Calculated properties

Formula, Symmetry, System, Functional, Result, experiment
Ba2H6CoO6, P21/c, +1.2% biaxial strain in the (010) plane, DFT (PBE), longest center-to-vertex distance in the Co coordination polyhedron 2.128 angstrom; lattice strain Δd/d_0 of the (010) planes -1.148 %, -
Sn2ZrPb3O9, No. 25, -, r2SCAN+rVV10, electron effective mass 0.41 mₑ, -
La2RuAlO6, P4/mmm, at 4 GPa, DFT (PBEsol), a 3.830 angstrom; c 7.645 angstrom; calculated density 7.432 g/cm^3; mean nearest-neighbour (NN) spacing 2.044 angstrom; shortest Ru nearest-neighbour distance 1.915 angstrom; longest center-to-vertex distance in the Ru coordination polyhedron 1.993 angstrom, -
CdZnW2O8, P2, -1.5% uniaxial strain along [010], DFT-LDA, a 4.814 angstrom; lattice parameter b 5.682 angstrom; c 4.987 angstrom; calculated density 8.200 g/cm^3; mean nearest-neighbour (NN) spacing 1.886 angstrom; shortest Zn nearest-neighbour distance 2.034 angstrom, -
VTa5C6, No. 12, -, DFT (PBEsol), calculated density 13.34 g/cm^3; mean nearest-neighbour (NN) spacing 2.182 angstrom; a 5.390 angstrom; lattice parameter b 9.347 angstrom; c 5.387 angstrom; interaxial angle β in the conventional cell 109.5 deg, -
SnZrBa2O6, No. 123, "+2.4% (001) biaxial strain, out-of-plane dimension fixed", DFT (PBEsol), minimum optical phonon frequency ω_min at the Γ point (imaginary modes negative) 69.25 cm-1; average high-frequency dielectric constant 4.846; static refractive index n(0) averaged over directions 2.201; optical anisotropy Δn (n_e − n_o) 0.009, -
Ge3Si5, No. 38, (100) plane strained biaxially by +1%, HSE06@PBE, calculated band gap E_g 0.86 eV, -
CuS, No. 131, under 10 GPa pressure, PET-MAD-S 1.6 (machine-learned potential), average volume per atom 15.9 Å3/atom, CuS (P63/mmc) at ambient pressure: volume = 17.04 Å³/atom (diffraction)